- rutile GeO2 (space group P42/mnm): revPBE0 calculated smallest valence-to-conduction band gap at the same k-point 4.477 eV [observed: band gap 4.68 eV (rutile, 10 K, optical absorption)]
- RbNaS (space group P4/nmm), uniaxial strain ε = -1% along [001]: HSE06@PBE calculated smallest valence-to-conduction band gap at the same k-point 3.564 eV
- Na2TaBiO6 (space group R3), +1.6% biaxial strain in (10-10), no Poisson relaxation: DD-r²SCANH calculated smallest valence-to-conduction band gap at the same k-point 3.158 eV
- ordered ZnTe0.5Se0.5 (space group Cm), under biaxial strain of +1.6% in the (001) plane: DFT-HSE06 calculated smallest valence-to-conduction band gap at the same k-point 2.088 eV [observed: unstrained ZnTe0.5Se0.5 (alloy, F-43m): band gap 2.12 eV]
- 2H-WTe2, under biaxial strain of +1.6% in the (0001) plane: rMGGAC calculated smallest valence-to-conduction band gap at the same k-point 0.978 eV
- CdIn4Sb4Se (space group R3m): DFT-HSE06 calculated smallest valence-to-conduction band gap at the same k-point 0.268 eV
- MgHfN2 (space group R-3m): B3PW91 calculated smallest valence-to-conduction band gap at the same k-point 3.906 eV
- CsI2 (space group C2/m): RS-DDH calculated smallest valence-to-conduction band gap at the same k-point 3.120 eV
- InGaAl2N4 (space group I-42m), +2.4% biaxial strain in the (001) plane: PBEsol+D3(BJ) calculated smallest valence-to-conduction band gap at the same k-point 1.821 eV
- MgHg7SSe7 (space group P3m1): M05-2X calculated smallest valence-to-conduction band gap at the same k-point 2.521 eV
- ordered SnSe0.2Te0.8 (space group R-3m): r²SCAN+SOC (remark: doubtful: the gap is so narrow that the bands may be crossed or inverted) calculated smallest valence-to-conduction band gap at the same k-point 0.116 eV
- Ga3AlAs2Sb2 (space group Pmm2): DFT-HSE06 calculated smallest valence-to-conduction band gap at the same k-point 0.888 eV